Computed values

[PBEsol, for the best-conducting or the mean polarisation] MgCuSn [P4/nmm], wavelength: 633, thickness: 10: energy of the lowest plasmon for the best-conducting or the mean polarisation = 13.32 eV
[r2SCAN+rVV10] PdSeS [P21]: formation energy = -0.32 eV per atom
[PET-MAD, in a cluster expansion on structures that the potential relaxed and DFT didn't] B2 TiOs (remark: or higher): disordering temperature by a learned potential's cluster expansion = 4000 K, temperature of full disorder by a learned potential's cluster expansion = 4000 K
[r²SCAN] KHgAs [P4/nmm]: magnetic moment = 0.00 μB per atom
[PBE] hexagonal YIrP [P6₃/mmc, #194]: calculated band gap = 0.00 eV
[PBEsol] tetragonal Rh₂Be [I4/mcm, #140]: volume = 11.5 Å³ per atom
[r²SCAN] Sc4SnCN2 [P3m1]: volume = 14.7 Å³ per atom
[r²SCAN] rhombohedral Li₂Ca₂(CO₃)₃ [R32, #155]: calculated band gap = 5.30 eV
[r²SCAN] tetragonal NaOs₂P₂ [I4/mmm, #139]: volume = 15.6 Å³ per atom
[r²SCAN] hexagonal caesium calcium hydride (CsCaH₃) [P6₃/mmc, #194]: formation energy = -0.41 eV per atom
[r2SCAN+rVV10] Rb2PdC2 [P-31m]: density = 3.86 g/cm³, energy above competing phases = 13 meV/atom, cohesive energy = 4.32 eV/atom
[r²SCAN] trigonal lithium nitride hydride (Li₄NH) [P3m1, #156]: quadrupole resonance frequency of ⁷Li = 0.342 MHz, quadrupole coupling of ⁷Li = 0.684 MHz
[r²SCAN] monoclinic LiAsSe₂ [Cc, #9]: density = 4.38 g/cm³, energy above competing phases = -14 meV/atom, cohesive energy = 3.01 eV/atom
[r²SCAN] triclinic ZCTC (CdZn(SCN)₄) [P1, #1]: magnetic moment = 0.00 μB per atom
[r2SCAN+rVV10] RbFeSe2 [I-4m2]: largest atomic moment = 3.47 μB, magnetisation = 0.00 T, lead of parallel spins over the best other order = -424.6 meV per magnetic atom; vs experiment: RbFeSe2 (C2/c): ordered moment 2.66 μB (powder, for Fe, neutron diffraction)
[r²SCAN] trigonal NaSc₂BF₂ [P3̄m1, #164]: formation energy = -1.99 eV per atom